First-principles data

1. YFe2Si2 in I4/mmm: LDA (remark: without LO-TO splitting) highest zone-center phonon 444 cm-1
2. tetragonal titanium molybdenum nitride Ti2Mo2N3 in I4/mmm: PET-OMat-S (machine-learned potential) elastic constant C44 117.9 GPa, Poisson's ratio (Hill average) 0.256, longitudinal speed of sound in a polycrystal 8.135 km/s, transverse speed of sound in a polycrystal 4.661 km/s, elastic Debye temperature 698.6 K
3. tetragonal caesium tetrachlorozincate in I4/mmm: PBEsol+D3 elastic constant C33 41.65 GPa, elastic constant C44 3.64 GPa, Poisson's ratio (Hill average) 0.333, longitudinal speed of sound in a polycrystal 3.036 km/s, transverse speed of sound in a polycrystal 1.518 km/s, elastic Debye temperature 163.7 K
4. orthorhombic strontium calcium tin oxide SrCaSnO4 in Pmc2_1: PBEsol+D3(BJ) energy of mixing from Ca2SnO4 and Sr2SnO4 in the Pbam structure 9.266 meV/atom
5. rhombohedral BaPdZn2 intermetallic in R-3m, biaxially strained by +1.2% in the (0001) plane: LDA density of states within about 0.2 eV of the Fermi level 0.589 states/eV per atom, mean Fermi velocity 5.019 10⁵ m/s, energy relative to the unstrained cell 3.129 meV/atom, mean in-plane stress, positive in tension 1.909 GPa
6. tetragonal manganese aluminum carbide Mn4AlC in I422: PBEsol formation energy 0.3 eV/atom
7. monoclinic BaSr3Zn2As2Sb2 in Pm: r2SCAN highest zone-centre vibration of the computed cell 260.7 cm⁻¹, energy of mixing from Ba2ZnAsSb and Sr2ZnAsSb in the P21/m structure 6.193 meV/atom
8. hexagonal tantalum zirconium vanadium nitride TaZrVN3 in P-6: HSE06 computed band gap 0.0 eV
9. orthorhombic B2PAs in Pmc2_1: HSE06 computed smallest direct gap 1.806 eV
10. ScY3Ga2N6 in P3m1: MACE-MPA-0+D3(BJ) (machine-learned potential) lowest optical phonon at the zone centre (negative if imaginary) 58.70 cm⁻¹
11. h-boron nitride, applied [0001]–[1-100] shear of +3%: rVV10 (remark: doubtful: the differences between the cells may be largely numerical noise or rounding; without LO-TO splitting) highest zone-center phonon 1325 cm-1 [measured: unstrained BN (hexagonal, AA' stacking, P63/mmc): highest zone-centre phonon 1366 cm⁻¹ (Raman spectroscopy)]
12. orthorhombic strontium zinc silicide Sr2ZnSi in Amm2: r2SCAN (remark: doubtful) electron-phonon coupling constant λ 0.393, electrons' mean free path at 300 K 3.556 nm
13. hexagonal zirconium rhodium aluminum germanide Zr3RhAl3Ge2 in P-62m: r2SCAN formation energy -0.8 eV/atom
14. tetragonal LuAs2O4Cl in P4/mmm: MACE-MPA-0 (machine-learned potential) volume 14 Å³/atom
15. tetragonal Al2CS in I-42d: MACE-MPA-0 (machine-learned potential) shear modulus (Hill average) 56.93 GPa, Young's modulus (Hill average) 146.8 GPa, elastic constant C11 168.4 GPa, elastic constant C12 82.10 GPa, elastic constant C13 95.56 GPa, elastic constant C33 160.6 GPa
16. Sr2PtZn in R3m: PBEsol (remark: without LO-TO splitting) highest zone-center phonon 194 cm-1